Computed values

Experimentally, unstrained InBO3 (calcite type, R-3c) has a = 4.823, c = 15.456 Å. According to GGA-PBEsol, calcite-type InBO3 [R-3c] (-1.5% biaxial strain in the (0001) plane) has a lattice constant a of 4.783 Å, a lattice constant c of 15.74 Å, a density of 5.547 g/cm³, a mean distance to the nearest neighbour of 1.534 Å, a shortest distance from B to its first shell of neighbours of 1.378 Å and a longest distance from B to its first shell of neighbours of 1.378 Å. According to GGA-PBE, ordered In$_{0.5}$Al$_{0.5}$N [Cm] (+3.6% uniaxial strain along [010], other dimensions held) has a hole mass (harmonic mean over directions) of 0.387 m_e, an energy relative to the unstrained cell of 13.00 meV/atom and a uniaxial stress, positive in tension of 8.729 GPa. In the lab, CsPbBr1.5Cl1.5 (alloy, Pnma) shows a band gap of 2.72 eV. According to HSE06 hybrid DFT, Cs$_2$Pb$_2$Cl$_3$Br$_3$ [P$\bar{4}$m2] has a theoretical band gap of 2.74 eV. According to PBE+D3(BJ), SnPtS$_3$Se [P3m1] (+0.8% biaxial strain in the (0001) plane) has a strain normal to the (0001) plane of -0.860 %.